Simulation summary

formula & space group & case & experimental value & method & remark & result \\
\hline
SrLaFe3O7 & Cmm2 & - & - & PBE+U & - & magnetic moment 0.42 μB per atom \\
HfSn$_{3}$S$_{7}$Se & Pm & ε_[100] = +1%, uniaxial & - & PBE+D3(BJ) & - & lattice constant a 6.447 Å; lattice constant b 3.647 Å; lattice constant c 11.70 Å; density 5.060 g/cm³; mean distance to the nearest neighbour 2.569 Å; shortest distance from S to its first shell of neighbours 2.499 Å \\
KBiHf$_{2}$O$_{6}$ & Pmm2 & - & - & DFT (PBE) & doubtful & electron effective mass 1.29 electron masses \\
Li$_{6}$CoO$_{4}$ & P4$_{2}$/nmc & - & - & SCAN & - & hole mass (harmonic mean over directions) 3.734 m_e; largest spin moment on one atom 2.584 μB \\
Cs$_{4}$Au$_{6}$S$_{5}$ & P31m & ε_[0001] = +0.5%, uniaxial & - & r2SCAN meta-GGA & - & calculated smallest direct gap 2.603 eV \\
ordered TaMoS$_{3.5}$Se$_{0.5}$ & P3m1 & biaxial ε$_{∥}$ = -0.75%, (0001) plane & - & PBE+D3(BJ) & - & density of states within about 0.4 eV of the Fermi level 0.323 states/eV per atom; energy relative to the unstrained cell 1.913 meV/atom; mean in-plane stress, positive in tension -2.030 GPa \\
ordered Si$_{0.5}$Ge$_{0.5}$ & P6$_{3}$mc & biaxial ε$_{∥}$ = -4.5%, (11-20) plane & - & SCAN & - & energy relative to the unstrained cell 55.58 meV/atom; mean in-plane stress, positive in tension -9.328 GPa \\
Pb$_{4}$FeRuTa$_{2}$O$_{12}$ & I4/mmm & - & - & DFT (PBEsol) & - & magnetic moment 0.30 μB per atom \\
Ni$_{2}$NBr & P-4m2 & - & - & PET-MAD-S 1.6 (machine-learned potential) & doubtful: it relaxed to a cell whose proportions differ from the given one's by over 8% & volume 14.3 Å³ per atom \\
hexagonal-diamond Ge & P6$_{3}$/mmc & - & Ge (Fd-3m): volume 22.63 Å³/atom (diffraction) & DFT-LDA & - & volume 21.8 Å³ per atom \\
SiSbAsO$_{7}$ & P6$_{3}$ & - & - & r2SCAN+D4 & - & electron effective mass 0.51 electron masses \\
ordered AlP$_{0.2}$As$_{0.8}$ & R3m & fixed Ga$_{5}$PAs$_{4}$ cell & - & r2SCAN+D3(BJ) & - & electron effective mass 0.32 electron masses \\
Ag & C2/m & -2.4% biaxial strain in the (001) plane & unstrained Ag (Fm-3m): volume 17.06 Å³/atom (diffraction) & CHGNet 0.3.0 (machine-learned potential) & - & volume 17.7 Å³ per atom \\
TaW & R-3m & - & - & RPBE & doubtful: it includes the strain energy of another functional's geometry & formation energy 0.41 eV per atom \\
CuAlCr4S8 & F-43m & - & - & DFT (PBE) & - & magnetic moment 0.86 μB per atom \\
MnVO2S2 & Pm & at 8 GPa & - & PW91 & doubtful & volume 12.7 Å³ per atom \\